DFT (r2SCAN) predicts that an atomically thin sheet of Hf2TiS6 has a calculated minimum direct energy gap of 0.824 eV.

DFT-PBE predicts that rhombohedral B4NPAs2 (R3m, no. 160) has a mass density of 4.301 g/cc, a mean NN distance of 1.868 Å, a cell parameter a of 3.201 Å, a lattice parameter c of 31.08 Å and an average distance from the B site to its first coordination shell of 1.943 Å.

DFT-PBEsol gives SiGe (P63/mmc) a density of states within about 0.2 eV of the Fermi energy of 0.363 states/eV per atom, a mean Fermi velocity ⟨vF⟩ of 11.16 10⁵ m/s, a G_VRH of 28.10 GPa, a Hill-averaged Young's modulus of 75.58 GPa and a relative energy vs. the Cm polymorph of 266.0 meV/atom.

HSE06@PBE gives rhombohedral Ba2OS (R-3m, no. 166) (ε_biax = +1% in the (0001) plane) a calculated bandgap of 3.1 eV.

PET-OMAD-S (machine-learned potential) predicts that orthorhombic Pb4SSeTe2 (Pmm2, no. 25) (ε_biax = -0.8% in the (010) plane) has a volume of 30 Å^3/atom.

GLLB-SC gives Cd6S5Se (P3m1) an electron effective mass of 0.16 m_0.

DFT-PBEsol predicts that Zr6Al2CO (C2/m) (+2.4% biaxial strain in the (001) plane) has a cell parameter a of 11.67 Å, a cell parameter along the b axis of 3.451 Å, a lattice parameter c of 8.843 Å, a mass density of 5.869 g/cc, a mean NN distance of 2.410 Å and a minimum first-shell distance around C of 2.263 Å.

mBJ predicts that monoclinic Al8Te2Se3S3 (Cm, no. 8) has a mh* (harmonic average over directions) of 0.467 m_0.

WC gives orthorhombic Ba2OI2 (Cmmm, no. 65) a calculated bandgap of 2.6 eV.

DFT-PBE gives orthorhombic SnSi3O8 (Pmm2, no. 25) (+2% strain along the [001] axis, no transverse cell relaxation) a mh* (harmonic average over directions) of 1.382 m_0, a total energy per atom referenced to zero strain of 6.373 meV/atom and a σ_uniaxial (tensile > 0) of 10.89 GPa.

DFT-PBE gives B1 NaI (ε_biax = -1% in the (111) plane) a volume of 35 Å^3/atom. Measurements on unstrained NaI (Fm-3m) find a volume of 33.90 Å³/atom (diffraction).

DFT-PBE predicts that monoclinic Pb2MnS3 (C2/m, no. 12) has a maximum site-projected spin moment of 4.204 μB.